Simulation summary

PET-OMAD-S+D3(BJ) (machine-learned potential) gives BaTiO3 (space group C2221) (+2.4% (001) biaxial strain) a volume of 13.2 A^3/atom. Experimentally, unstrained BaTiO3 (R3m) has a volume of 12.84 Å³/atom (diffraction).
DFT (PBE) gives SrCaCu2O4 (space group P4/mmm) (+0.5% (001) biaxial strain) a N(E) within ~0.2 eV of E_F of 0.190 states/eV per atom, a strain energy per atom of 0.790 meV per atom and a direction-averaged in-plane stress σ_ip (positive for tension) of 1.833 GPa.
DFT (PBEsol) gives CoPt (space group Pmma) a lowest Γ-point phonon frequency excluding acoustic modes (imaginary reported as negative) of 74.66 1/cm.
r2SCAN meta-GGA gives NaPb3 (space group P4/mmm) (-0.75% (110) biaxial strain) a strain perpendicular to the (110) plane of 1.199 %.
DFT (PBE) predicts that InAl5N6 (space group P3m1) has an E_f of -1.04 eV atom⁻¹.
r2SCAN meta-GGA predicts that a 2D sheet of TaWTe4 (strained +3% along both in-plane axes) has a calculated band gap E_g of 0.00 eV.
DFT (PBE) predicts that CsInPb2F6 (space group R3) has a bulk modulus K of 20 GPa.
r2SCAN meta-GGA gives RhCu (space group Pm-3m) (at p = 12 GPa) a N(E) within ~0.2 eV of E_F of 1.864 states/eV per atom, a ⟨v_F⟩ of 2.869 10⁵ m/s and an enthalpy relative to the Cmmm phase of -4.300 meV per atom.